beta-selenium tetrachloride by r²SCAN+rVV10 -> computed minimum direct band gap 3.12 eV
Li2SiO3 [Cmc21], on the r2SCAN structure by G0W0@r²SCAN -> computed minimum direct band gap 9.34 eV
Ba2Cu3O4Cl2 [I4/mmm] by B3LYP -> computed minimum direct band gap 3.04 eV
rutile TiO2 [P42/mnm], on the r2SCAN structure by an optimally tuned hybrid -> computed minimum direct band gap 3.39 eV; vs experiment: smallest direct gap 3.2 eV (rutile)
Si2ON2 (disilicon dinitride oxide) [Cmc21] by r²SCAN -> computed minimum direct band gap 5.64 eV
double perovskite barium magnesium tungstate [Fm-3m], geometry optimized with r2SCAN by QSGW with the vertex -> computed minimum direct band gap 5.49 eV
tetragonal BTO [P4mm], geometry optimized with r2SCAN by HISS -> computed minimum direct band gap 4.50 eV; vs experiment: smallest direct gap 3.05 eV (tetragonal, single crystal, 298 K, from k^2 extrapolation, optical absorption edge)
Ag2GeS3 [Cmc21], geometry optimized with r2SCAN by r²SCAN0 -> computed minimum direct band gap 2.70 eV; vs experiment: smallest direct gap 2.13 eV (powder, UV-vis diffuse reflectance)
geikielite (magnesium titanate) [R-3] by HSEsol -> computed minimum direct band gap 5.42 eV; vs experiment: band gap 3.7 eV (geikielite)
Ba2CuTeO6 [C2/m] by r²SCAN -> computed minimum direct band gap 1.24 eV
CsB3O5 (cesium triborate) [P212121] by MS2 -> computed minimum direct band gap 5.95 eV; vs experiment: optical gap 7.42 eV (absorption edge)
CsCl-type cesium auride [Pm-3m], geometry optimized with r2SCAN by HSE06 with spin-orbit coupling -> computed minimum direct band gap 1.45 eV
delta-yttrium(III) sulfide by r²SCANh -> computed minimum direct band gap 2.45 eV; vs experiment: band gap 2.58 eV (monoclinic)
α-tin monosulfide by HSE06 -> computed minimum direct band gap 1.65 eV; vs experiment: smallest direct gap 1.23 eV (20 K, photoreflectance)
rocksalt silver chloride [Fm-3m] by optB86b-vdW -> computed minimum direct band gap 2.99 eV; vs experiment: smallest direct gap 5.15 eV
beta-iron(II) sulfate by HSEsol -> computed minimum direct band gap 3.82 eV